Q: What does HSE give for tetragonal TmBi$_{2}$O$_{4}$Cl [P4/mmm, No. 123] (remark: 4f levels left out)?
A: The calculated band gap E$_{g}$ is 2.4 eV.

Q: What does r²SCAN give for rhombohedral Ca$_{2}$YN$_{2}$ [R3m, No. 160]?
A: The ρ is 3.27 g/cm3, the formation energy with respect to competing phases is 14 meV/atom, the cohesion energy is 4.88 eV per atom and the density of states at the Fermi energy is 0.14 per eV per atom.

Task: estimate the GGA-PBE result for beta-Ga2O3 [C2/m].
Answer: E$_{f}$ -1.8 eV per atom
Experimentally, it has a formation enthalpy of -1089 kJ/mol (298.15 K).

Q: What does HSE give for triclinic LiBeBO$_{3}$ [P1, No. 1]?
A: The calculated smallest direct gap is 8.56 eV.

Task: estimate the GGA-PBE result for trigonal neodymium oxysulphide (Nd$_{2}$O$_{2}$S) [P-3m1, No. 164].
Answer: E$_{f}$ -3.0 eV per atom
When Nd2O2S (P-3m1) is measured, the formation enthalpy is -1734 kJ/mol (powder, average of compiled experimental values).

Q: What does HSE give for RbSr4Sb2I3 [R-3m]?
A: The calculated smallest direct gap is 1.95 eV.

Task: estimate the r2SCANh result for monoclinic CaLa$_{2}$TiO$_{6}$ [P2$_{1}$/c, No. 14].
Answer: calculated smallest direct gap 4.74 eV, ρ 5.68 g/cm3 and formation energy with respect to competing phases 5 meV/atom

Q: What does GGA-PBE give for orthorhombic GdCrAlB$_{6}$ [Imm2, No. 44]?
A: The compression modulus is 202 GPa.

Q: What does r²SCAN give for low-cristobalite aluminium orthophosphate?
A: The shear modulus μ is 31 GPa and the elastic modulus is 50 GPa.
In experiments on AlPO4 (berlinite, P3121), the shear modulus is 33 GPa (298 K, isotropic average, constant electric field).

Task: estimate the HSE result for thoreaulite (SnTa$_{2}$O$_{6}$).
Answer: calculated smallest direct gap 3.09 eV

Task: estimate the r2SCAN+D4 result for P4O2S6 [C2/c].
Answer: magnetic moment per atom 0.0 μB per atom

Q: What does r²SCAN give for orthorhombic CaO$_{6}$ [Pmm2, No. 25]?
A: The V/N is 13 Å^3/atom.